DFT results

- SrNiH2O (No. 123): r²SCAN V/N 10.3 Å^3/atom
- NaNi2S3 (No. 166): r²SCAN+rVV10 V/N 17.7 Å^3/atom
- Rb2MgW2O8 (No. 12): r²SCAN V/N 18.5 Å^3/atom
- LiBO2 (No. 14): PBE V/N 9.9 Å^3/atom [measured: volume = 9.26 Å³/atom (diffraction)]
- TiWC2 (No. 141): r²SCAN V/N 10.2 Å^3/atom
- SiO2N (No. 36): r²SCAN V/N 12.8 Å^3/atom
- Li2PdO2 (No. 115): r²SCAN V/N 9.8 Å^3/atom [measured: Li2PdO2 (Immm): volume = 10.41 Å³/atom (diffraction)]
- LiNiO2 (C2/m): r²SCAN+rVV10 V/N 8.2 Å^3/atom
- NaBiS2 (No. 166): PBE V/N 24.5 Å^3/atom
- MnRe2O8 (No. 164): r²SCAN+U V/N 17.1 Å^3/atom
- Sr2CrCl6 (No. 2): r²SCAN+rVV10 V/N 27.1 Å^3/atom
- tetragonal Rb2TeBr6: r²SCAN+rVV10 V/N 34.1 Å^3/atom
- Sc3Zr2P4 (No. 166): r²SCAN V/N 19.5 Å^3/atom
- HfSeS (No. 160): PBE V/N 28.5 Å^3/atom
- Pb3Zn3WO6(PO4)2 (No. 150): HSE06 V/N 14.0 Å^3/atom [measured: volume = 13.79 Å³/atom (293 K, diffraction)]
- KRh3Pb2 (No. 191): r²SCAN V/N 21.7 Å^3/atom